Calculated properties

At the r2SCANh level, pyrochlore indium digermanate shows a calculated direct gap E_g^dir of 3.07 eV, a density of 7.08 g/cm³ and a signed distance to the hull of all other phases (positive above) of -6 meV atom⁻¹. In experiments on In2Ge2O7 (C2/m), the band gap is 4.43 eV.
At the r²SCAN level, HfNi2Sb (P63/mmc) (face: (1 0 0)) shows a (100) surface energy (lowest-energy termination) of 0.93 J/m2 and a (100) work function for the energetically most favorable termination of 4.77 eV.
According to r²SCAN, Co2CuLi2O6 (C2/m) (remark: the magnetic order is undecided) has a magnetic moment per atom of 0.0 μB per atom.
According to a fit to the RPA's screening (on r2SCAN's bands), defect chalcopyrite HgGa2S4 (I-4) has a screening wavenumber of 1.25 Å⁻¹.
At the the study of a defect (r2SCAN, along one configuration coordinate) level, Mn on Si's site in Be2SnSiAs4 (I-4) shows a defect emission linewidth (FWHM) at T = 300 K of 0.24 eV and a Huang-Rhys factor of the defect of 5.1.
At the r2SCAN+rVV10 level, Mg2GeO4 (Fd-3m) shows a m_e* of 0.36 m_0.
According to r²SCAN, AlLa18Mn8Sb36 (C2) has an incompressibility of 55 GPa.
According to HSEsol, CaHg8Mg8Se32Zn15 (P-4) has an atomic volume of 25 Å³/atom.
According to r2SCAN+rVV10, Ta3Al (Pm-3n) has an E_f of -0.1 eV per atom. In experiments on Ta3Al (phase not stated), the formation enthalpy is -37.2 kJ/mol (298 K, Knudsen effusion mass spectrometry).
At the r2SCAN+rVV10 level, Bi8Br4S16Sb3W (P-1) shows a density of 6.55 g/cm³, a signed distance to the hull of all other phases (positive above) of 84 meV atom⁻¹ and a cohesive energy E_c of 3.34 eV per atom.
At the r2SCAN+rVV10 level, Cr2K2O8Pb (R-3m) shows a minimum splitting between the top two valence bands near the VBM of 0.16 eV, a m_h* along the lightest direction of 4.38 m_0, a highest hole effective mass in any crystal direction of 6.42 m_0, an energy separation between the VBM and the opposite-spin valence band edge of 0.00 eV and a vertical energy spacing from the valence band edge to the next band below of 0.55 eV.
At the r²SCAN level, the (010) surface of TmPdGa2 (Cmcm) shows a surface energy γ of 1.3 J/m2.
According to r²SCAN, Cd in an interstitial position in N5Zr4 (C2/m) (remark: with one Zr atom pushed out of its site) has a relaxation volume of one Cd interstitial of 4.5 Å^3.
At the r2SCAN+rVV10 level, Au3SnBi2 (Cmcm) shows an incompressibility of 91 GPa.
At the r2SCAN, against HSE06's band edges level, As replacing S in ordered Mg0.75Cd0.25S (P-43m) shows a donor ionisation energy (E_C − E_D) of 2.72 eV, an acceptor energy level E_A measured from the top of the valence band of 1.89 eV, a depth of the defect's deepest level from the nearer band edge of 1.88 eV, a defect emission peak energy of 1.40 eV and a classical capture barrier of 0.99 eV.
At the an estimate of Ce³⁺'s light (r2SCAN+U ΔSCF and a learned potential's force constants) level, ordered Ba0.5Ca0.5MgPF (P4/nmm) shows an estimated Ce³⁺ Stokes shift of 0.28 eV and an estimated FWHM of each of the two Ce³⁺ emission bands at 300 K of 209 meV.
At the r²SCAN level, lutetium cobalt oxide perovskite shows an atomic volume of 10 Å³/atom. In the lab, LuCoO3 (Pnma) shows a volume of 10.01 Å³/atom (diffraction).
According to r²SCAN, Li2Rh2C (P4/mmm) (face: (1 1 3)) has a surface energy weighted by Wulff facet area fractions of 1.40 J/m2, a relative area of the most exposed facet family in the Wulff construction of 32 %, a flatness of the crystal's equilibrium form of 1.77, an elongation ratio of the Wulff shape of 1, an equilibrium crystal shape (ECS) sphericity Ψ of 0.90 and an E_f of a 5 nm nanoparticle of -0.036 eV per atom.
At the r²SCAN level, Be in an interstitial position in Al3FeSi2 (Pbcn) shows a Be binding energy (one added atom) of -0.93 eV, a relaxation volume of one Be interstitial of 9.2 Å^3 and a change in the cell's net magnetic moment due to a single beryllium interstitial of 0.00 μB.
At the r²SCAN level, Ge2Y3(301) surface (P4/mbm) shows a surface energy γ of 1.3 J/m2.
At the HSE06 level, InO3Ta (C2/m) shows a magnetic moment per atom of 0.0 μB per atom.
According to r²SCAN, Ni8Si2Zn (Immm) has a shear modulus of 80 GPa and a Young's modulus E of 211 GPa.
At the r²SCAN level, a neutral Ga vacancy in SrPd6Ga4 (P-6m2) (Ga-rich) shows a ΔE_f of 1.8 eV.
At the r²SCAN level, betaII-trilithium vanadate shows a density of 2.68 g/cm³, a signed distance to the hull of all other phases (positive above) of -155 meV atom⁻¹ and a cohesive energy E_c of 5.14 eV per atom.
According to r²SCAN, YTh3As4 (Pm-3m) has an E_f of -1.7 eV per atom.
At the r²SCAN level, trigonal dilithium hexafluorozirconate shows an E_f of -3.7 eV per atom.
At the the study of a defect (r2SCAN+rVV10, against HSE06's band edges) level, Zn replacing Sb in SSb2Se2 (R-3m) shows a defect formation energy E_f (E_F at midgap, most favorable chemical potentials) of 0.29 eV.
According to r2SCAN, against HSE06's band edges, Ir on Ge's site in MgGeAs2 (I-42d) has a donor ionisation energy (E_C − E_D) of 0.81 eV, an acceptor energy level E_A measured from the top of the valence band of 1.09 eV and a depth of the defect's deepest level from the nearer band edge of 0.69 eV.
At the r²SCAN level, ordered LaTe0.25S0.75 (P63/mmc) shows a magnetic moment per atom of 0.0 μB per atom.
At the r²SCAN level, Mo12O48Sc7Ta (P1) (remark: the magnetic order is undecided) shows a magnetic moment per atom of 0.0 μB per atom.
At the r²SCAN level, AgNiPd2O6 (C2/m) shows a shear modulus of 27 GPa and a Young's modulus E of 72 GPa.
According to r²SCAN, O64Sr24TaV15 (R3m) has a magnetic moment per atom of 0.0 μB per atom.